DFT results

Calculations on Zn2BaO3 (space group Immm) with r2SCAN+rVV10 yield a volume of 13 Å^3/atom.

Calculations on the (10-1) face of Ti4YN6 (space group C2/m) with r2SCAN meta-GGA yield an electron work function of 2.7 eV.

With r2SCAN+rVV10, we obtain for the (110) face of Ta2HfC (space group Cmmm) a γ_surf of 3.1 J m⁻².

Calculations on the (310) face of Y8C3O2 (space group C2/m) with r2SCAN meta-GGA yield a γ_surf of 1.2 J m⁻².

With r2SCAN meta-GGA, we obtain for Ba3Er2O5Cl2 (space group I4/mmm) a mass density of 6.25 g cm⁻³ and an energy relative to competing phases of -5 meV/atom.

With r2SCAN meta-GGA, we obtain for the (041) surface of LaPO (space group Cmcm) (remark: perhaps lowered by a distortion) a γ_surf of 0.7 J m⁻².

Calculations on the (301) surface of ZnSO4 (space group I-4) with r2SCAN meta-GGA yield a γ_surf of 0.6 J m⁻².

With r2SCAN meta-GGA, we obtain for the (11-20) face of Mg2LuSbO6 (space group R3) a γ_surf of 1.7 J m⁻².

With HSE06 hybrid DFT, we obtain for rock-salt yttrium nitride (space group Fm-3m) a calculated minimum direct band gap of 1.54 eV and a calculated band gap including spin-orbit coupling of 1.06 eV. In the lab, YN (Fm-3m) shows a smallest direct gap of 1.45 eV (powder, optical absorption edge) and a band gap of 1.5 eV.

Calculations on the (210) surface of Na3Pd (space group Fm-3m) with r2SCAN meta-GGA yield an electron work function of 2.6 eV.

With r2SCAN meta-GGA, we obtain for Pd8Fe3 (space group I4/mmm) a weighted surface energy of the Wulff shape of 1.639 J m⁻², a flatness of the Wulff polyhedron of 1.2, an equilibrium crystal shape (ECS) elongation of 1, a particle sphericity from the Wulff construction of 0.93 and a formation energy at a particle size of 5 nm of 0.045 eV atom⁻¹.

Calculations on BeCd3O4 (space group Pmn2_1) with an optimally tuned hybrid (PBE-based, with a spin-orbit correction) yield a calculated optimally tuned hybrid-functional separation between the lowest direct gap and the fundamental gap of 0.00 eV.

With r2SCAN+rVV10, against HSE06's band edges, we obtain for Mn on Si's site in Ag2HgSiTe2Se2 (space group C2) an E_C − E_D of 0.79 eV, an acceptor ionization energy of 0.21 eV, a trap depth of the deepest defect level, relative to the nearest band edge of 0.22 eV, a peak emission energy E_em of the defect of 0.66 eV and a classical capture barrier height in the configuration coordinate diagram of 1.02 eV.

Calculations on the (112) surface of TiV2Mo (space group Immm) with r2SCAN meta-GGA yield a γ_surf of 2.4 J m⁻².

With r2SCAN meta-GGA, we obtain for SmAgSi (space group P-62m) a mass density of 7.57 g cm⁻³, an energy relative to competing phases of -18 meV/atom and a total density of states (TDOS) at E_F of 0.13 per eV per atom.

Calculations on BaMg5Ag2 (space group Immm) with r2SCAN meta-GGA yield a bulk modulus K of 37 GPa.